the orthorhombic SrV3O6(110) surface (No. 71) was studied in DFT-r2SCAN (remark: on (110), next to O and V), where its r²SCAN co-adsorption energy of adjacent H2 fragments equals 0.57 eV.
melilite-type Ba2CdGe2O7 was studied in r²SCAN+rVV10, where its computed Eg equals 3.5 eV.
A (100)-oriented surface of diopside (calcium magnesium metasilicate) was studied in r²SCAN+rVV10, where its semi-local DFT ionization potential (IP) equals 5.03 eV and its EA (semi-local DFT) equals -0.93 eV.
Within DFT-HSE06, kyawthuite (BiSbO4) (C2/c) is found to have a computed direct gap Eg^dir of 4.57 eV.
An interstitial P atom in hexagonal ScZrN (No. 187) was studied in DFT-r2SCAN, where its binding energy for single-P insertion equals 2.21 eV, its relaxation volume of one P interstitial equals 17.4 Å3 and its change in total cell magnetisation on addition of one phosphorus atom equals 1.13 Bohr magnetons.
monoclinic Hf3BSe3 (No. 11) was studied in DFT-r2SCAN, where its total magnetic moment per atom equals 0.0 μB per atom.
Within r²SCAN+rVV10, AgCdInPo3 (Cm) is found to have a cell volume per atom of 37 Å3/atom.
A neutral O vacancy defect in monoclinic Cu5Zn4Te3O18 (No. 15) was studied in DFT-r2SCAN, where its net moment change per monovacancy (ΔM_vac) equals 0.00 Bohr magnetons.
Within DFT-r2SCAN, BaRh2Ge2 (I4/mmm) is found to have a B0 of 71 GPa.
An interstitial Ga atom in tetragonal ordered ZnSn0.5Si0.5P2 (No. 82) was studied in a hydrogen-like model (on r²SCAN's band mass) (remark: a hydrogen-like estimate), where its donor level below the CBM equals 0.04 eV.
Experiment gives CrSb2 (I4/mcm) a bulk modulus of 77 GPa (synchrotron powder XRD in a diamond anvil cell). marcasite-type chromium diantimonide was studied in DFT-r2SCAN, where its B0 equals 67 GPa.
Within DFT-PBEsol, hexagonal V36CrRh17C18 (No. 187) is found to have a heat of formation of -0.5 eV atom⁻¹.
orthorhombic CuAsTe (No. 62) was studied in r²SCAN+rVV10, where its B0 equals 63 GPa.
Within DFT-r2SCAN, the rhombohedral Dy3Mn2Co7(01-12) surface (No. 166) is found to have an E_vac − EF of 3.5 eV.
Within DFT-r2SCAN, the triclinic Fe3Ga3Si2(10-1) surface (No. 2) is found to have an E_vac − EF of 4.4 eV.
telluronevskite (Bi3TeSe2) was studied in HSE06 with spin-orbit coupling, where its computed Eg equals 0.0 eV.
Within DFT-r2SCAN, tetragonal HfGeAs (No. 129) is found to have a cell volume per atom of 18 Å3/atom.
Within DFT-r2SCAN, triclinic Sr2FeIrO6 (No. 2) is found to have an energy required to liberate one O2 molecule of 3.21 eV per molecule and a weight fraction released as O2 in the first step of 6.2 %.
Within the study of a defect in DD-RSH-CAM (with r²SCAN's lattice and size correction), an interstitial Br atom in hexagonal silicon pyrophosphate (No. 176) is found to have a donor ionisation energy EC − ED calculated with DD-RSH-CAM of 7.50 eV, an EA − E_VBM of the defect (DD-RSH-CAM) of 5.62 eV and a distance of the deepest charge transition level from the closer band edge, calculated with DD-RSH-CAM of 5.60 eV.
Within r²SCAN+rVV10, monoclinic LaIn7Se20 (No. 8) is found to have a total magnetic moment per atom of 0.0 μB per atom.
the cubic Ta3Sb(210) surface (No. 223) was studied in r²SCAN+rVV10, where its γ_surf equals 2.6 J/m^2.
monoclinic TiGe2O6 (No. 15) was studied in DFT-HSE06, where its computed Eg equals 5.1 eV.
the tetragonal TiMn2Al5(112) surface (No. 139) was studied in DFT-r2SCAN, where its γ_surf equals 1.7 J/m^2.
monoclinic gallium oxide was studied in G0W0 from r²SCAN (with r²SCAN's spin-orbit coupling added), where its computed direct bandgap Eg,dir (G0W0 with SOC) equals 4.92 eV and its computed direct QP gap minus fundamental QP gap (G_0W_0, SOC included) equals 0.08 eV.
In experiments on ThS (Fm-3m), the formation enthalpy is -399.6 kJ/mol (cubic, 298 K). cubic thorium monosulfide (No. 225) was studied in DFT-r2SCAN, where its heat of formation equals -2.0 eV atom⁻¹.
Within r²SCAN+rVV10, the (101) surface of BaLa2ZnO5 (I4/mcm) is found to have a γ_surf of 1.3 J/m^2.
Within DFT-r2SCAN, monoclinic LaMoBO6 (No. 14) is found to have an E_f(V_O) at the surface of 4.24 eV.
Within DFT-r2SCAN, PbSbO2Cl (Cmcm) is found to have an optical dielectric constant calculated with r2SCAN of 5.28.
Within DFT-r2SCAN, tetragonal Ca2PdIn8 (No. 123) is found to have a mass per unit volume of 6.83 g/cm3, an E_compound − E_competing phases of 19 meV per atom, a cohesive energy per atom of 2.94 eV atom⁻¹ and an electronic density of states at the Fermi level N(EF) of 0.39 per eV per atom.
Within r²SCAN+D4, the orthorhombic silicon monoselenide(101) surface (No. 62) is found to have an IP of 4.3 eV.
Interstitial Cl in Cd2TeSe (P-4m2) was studied in r²SCAN+rVV10, where its binding energy for single-Cl insertion equals -0.35 eV, its relaxation volume of one Cl interstitial equals 21.5 Å3 and its change in total cell magnetisation on addition of one chlorine atom equals 0.00 Bohr magnetons.
Within DFT-r2SCAN, monoclinic Zr5MoN6 (No. 12) (remark: 93% if the elements aren't told apart) is found to have a percentage area of the main crystallographic form in the equilibrium habit of 60.5 %.